First-principles data

DFT (r2SCAN) predicts that Y$_3$Rh$_2$Ga$_9$ (Immm, no. 71) has a volume per atom of 17.6 Å^3/atom.
DFT (r2SCAN) predicts that Y$_5$Ru$_4$Sn (P4/mmm, no. 123) has a volume per atom of 20.9 Å^3/atom.
r²SCAN+rVV10 gives RbKAg$_2$Br$_4$ (I222, no. 23) a volume per atom of 31.5 Å^3/atom.
DFT (r2SCAN) gives ScV2Ru5B2 (Cmmm) a volume per atom of 12.5 Å^3/atom.
DFT (r2SCAN) gives EuInN (P4/nmm, no. 129) a volume per atom of 19.2 Å^3/atom.
r²SCAN+U+rVV10 gives Tl$_2$Mn$_3$Br$_8$ (C2/m, no. 12) a volume per atom of 31.6 Å^3/atom.
r²SCAN+rVV10 predicts that Na$_2$HgZrSe$_4$ (P2/m, no. 10) has a volume per atom of 24.0 Å^3/atom.
DFT (r2SCAN) predicts that Ca$_2$MgPoO$_6$ (P2$_1$/c, no. 14) has a volume per atom of 12.4 Å^3/atom.
DFT (r2SCAN) predicts that Mg$_8$InAl$_2$ (Imm2, no. 44) has a volume per atom of 21.7 Å^3/atom.
r²SCAN+rVV10 predicts that Ba$_2$YTe$_3$ (C2/m, no. 12) has a volume per atom of 37.2 Å^3/atom.
DFT (r2SCAN) predicts that LaAg3 (Pmmn) has a volume per atom of 22.8 Å^3/atom.
DFT (r2SCAN) gives MgCuIn (Pnma, no. 62) a volume per atom of 19.6 Å^3/atom.
r²SCAN+rVV10 predicts that TlSmGeS$_4$ (P2$_1$/m, no. 11) has a volume per atom of 25.0 Å^3/atom.
DFT (r2SCAN) gives Hf2ZrIr (Cmcm) a volume per atom of 20.8 Å^3/atom.
r²SCAN+rVV10 gives HgGeBr2 (R3m) a volume per atom of 30.7 Å^3/atom.
r²SCAN+U predicts that SrFe$_2$(PO$_4$)$_2$ (P2$_1$/c, no. 14) has a volume per atom of 12.3 Å^3/atom.
DFT (r2SCAN) predicts that TiV$_3$In$_2$C$_2$ (P3m1, no. 156) has a volume per atom of 13.7 Å^3/atom.
r²SCAN+rVV10 gives C$_{16}$H$_{13}$BrO$_2$ (P2$_1$, no. 4) a volume per atom of 9.7 Å^3/atom.
DFT (r2SCAN) predicts that VPd$_3$ (Pmmn, no. 59) has a volume per atom of 14.5 Å^3/atom. When VPd3 (I4/mmm) is measured, the volume is 14.34 Å³/atom (diffraction).
DFT (r2SCAN) predicts that PuNi$_4$ (C2/m, no. 12) has a volume per atom of 13.6 Å^3/atom. Measurements on it find a volume of 13.89 Å³/atom (diffraction).
DFT (r2SCAN) predicts that LiTlS$_2$ (Pna2$_1$, no. 33) has a volume per atom of 23.8 Å^3/atom.
DFT (r2SCAN) gives KCa2(HPO4)(H2PO4)3·2H2O (P1) a volume per atom of 10.6 Å^3/atom.
DFT (r2SCAN) gives Ba$_4$AuIn$_3$ (P4/mmm, no. 123) a volume per atom of 37.0 Å^3/atom.
DFT (r2SCAN) gives SrSn$_2$F$_6$ (C2/c, no. 15) a volume per atom of 17.0 Å^3/atom.